## HfSiC2 (P-4m2), (001) biaxial strain, ε = -2%
GGA-PBEsol results
elastic constant C11: 360.4 GPa
elastic constant C12: 60.38 GPa
elastic constant C13: 139.1 GPa
elastic constant C33: 326.1 GPa
elastic constant C44: -4.40 GPa
energy relative to the unstrained cell: 9.506 meV/atom

## B2 HfRu
GGA-PBEsol results
lattice constant a: 3.209 Å
density: 14.05 g/cm³
mean distance to the nearest neighbour: 2.779 Å
experiment: a = 3.225 Å (diffraction)

## MgHg2Te3 (P3m1)
DFT-LDA results
formation energy: -0.38 eV per atom

## MgZn2O3 (I-4m2)
GGA-PBEsol results
static dielectric constant: 8.3